Calculated properties

| crystal | space group | system | method | remark | result | experiment |
|---|---|---|---|---|---|---|
| 8H-SiC | P63mc | at 6 GPa | r2SCAN+D4 | - | lowest zone-center optical phonon frequency (negative if imaginary) 115.4 1/cm; mean high-frequency relative permittivity 6.517; mean long-wavelength refractive index 2.553; birefringence (ne − no) 0.032 | SiC (8-layer polytype, P63mc): size of the birefringence = 0.0377 (doped, at 584 nm, interference fringes in a prism); SiC (moissanite, P63mc) at ambient pressure: refractive index = 2.67; SiC (phase not stated) at ambient pressure: electronic permittivity = 6.52 (300 K) |
| Ge2C3 | R3m | - | HSEsol | - | average volume per atom 10.5 A^3/atom | - |
| TiNb2TaC4 | P3m1, #156 | - | r2SCAN+rVV10 | doubtful | mean density of states in a window of roughly ±0.2 eV centred on EF 0.439 states/eV per atom | - |
| Rh2SnCu9 | Immm, #71 | - | r²SCAN | - | mean density of states in a window of roughly ±0.4 eV centred on EF 0.484 states/eV per atom; highest Γ-point phonon frequency of the simulation cell 241.3 1/cm; mixing enthalpy with respect to I4/mmm Cu3Sn and I4/mmm Cu3Rh -17.55 meV per atom | - |
| Al2Zn3S5Se | R3, #146 | under biaxial strain of -1.5% in the (0001) plane | HSE06 | - | computed band gap 3.56 eV | - |
| InAl2B2As5 | Cm, #8 | - | r2SCANh | - | mixing enthalpy with respect to Imm2 Al3B2As5 and Imm2 In3B2As5 6.652 meV per atom | - |
| Ba2NF | R-3m, #166 | - | r²SCAN | - | formation enthalpy -2.00 eV atom⁻¹ | - |
| Fe2SrS4 | I4/m, #87 | with the lattice vectors of BaFe2S4 | MS-PBEl | - | computed direct band gap 1.444 eV | - |
| CuZrHf2N | P4/mmm, #123 | with the lattice vectors of Hf2ZrAgN | LDA | - | mean density of states in a window of roughly ±0.2 eV centred on EF 0.482 states/eV per atom | - |
| CdBa2C3N6 | C2/m, #12 | - | r²SCAN | - | computed band gap 3.05 eV | - |
| chalcopyrite ZnSiAs2 | I-42d, #122 | at 6 GPa | vdW-DF-cx | - | average volume per atom 20.6 A^3/atom | - |
| In4N2PAs | I-4, #82 | - | r²SCAN | - | lowest zone-center optical phonon frequency (negative if imaginary) 73.46 1/cm | - |
| ordered Ba0.25Ca0.75Te | P4/mmm, #123 | - | PBEsol | - | formation enthalpy -1.64 eV atom⁻¹ | - |
| AgAuZrMg | F-43m, #216 | - | PBEsol+SOC | - | lowest zone-center optical phonon frequency (negative if imaginary) 83.93 1/cm | - |
| TaPt2SSe5 | P3m1 | -0.8% biaxial strain in the (0001) plane | SCAN | - | mean density of states in a window of roughly ±0.2 eV centred on EF 0.228 states/eV per atom | - |
| ordered MgS0.25Se0.75 | Cm, #8 | - | r²SCAN | - | mean bond length between the Mg site and its 4 nearest neighbours 2.545 angstrom | - |
| ordered Ga0.2Al0.8Sb | I-4m2, #119 | - | TASK | - | computed direct band gap 1.677 eV | Ga0.2Al0.8Sb (alloy, F-43m): band gap = 1.49 eV (300 K, cast ingot, p-type 8.6e17 to 2.8e18 cm-3, optical) |
| CaAs2O6 | C2/m, #12 | - | r²SCAN | - | hole effective mass (harmonic mean over directions) 2.218 m_e; arithmetic mean of the Voigt and Reuss shear moduli 25.75 GPa; Young's modulus (Voigt–Reuss–Hill average) 60.85 GPa; Poisson's ratio (Hill) 0.181; longitudinal wave speed cL in a polycrystal 4.291 km s⁻¹ | - |
| fluorite-type Sn2Pt | Fm-3m, #225 | under biaxial strain of -1% in the (111) plane | optB88-vdW | - | mean density of states in a window of roughly ±0.2 eV centred on EF 0.392 states/eV per atom; mean Fermi speed 8.527 10⁵ m/s; ΔE vs. the undeformed cell 1.601 meV per atom; average in-plane stress (tensile positive) -1.027 GPa | - |
| Zn2ZrY | Fm-3m, #225 | - | HISS | - | mean density of states in a window of roughly ±0.2 eV centred on EF 0.585 states/eV per atom; mean Fermi speed 3.749 10⁵ m/s; arithmetic mean of the Voigt and Reuss shear moduli 50.69 GPa; Young's modulus (Voigt–Reuss–Hill average) 127.2 GPa; C11 127.2 GPa; C12 65.65 GPa | - |
| Cd2Ba | P6/mmm, #191 | - | LDA | - | C33 17.17 GPa; C44 16.88 GPa; Poisson's ratio (Hill) 0.319; longitudinal wave speed cL in a polycrystal 2.288 km s⁻¹; S-wave velocity of the polycrystalline material 1.180 km s⁻¹; Debye temperature ΘD from the average sound velocity 128.7 K | - |
| ordered Hf0.5Zr0.5Ni2 | F-43m, #216 | - | MACE-MPA-0 (machine-learned potential) | - | compression modulus 162 GPa | - |
| Cd3Pt4Ag | I4/mmm | - | PET-OMAD-S (machine-learned potential) | without LO-TO splitting | top zone-centre optical mode 184 1/cm | - |
| SbAsN6 | R3, #146 | uniaxial strain ∥ [11-20]: +0.5% | r²SCAN | - | ΔE vs. the undeformed cell 0.066 meV per atom; uniaxial stress σ (positive in tension) 0.392 GPa | - |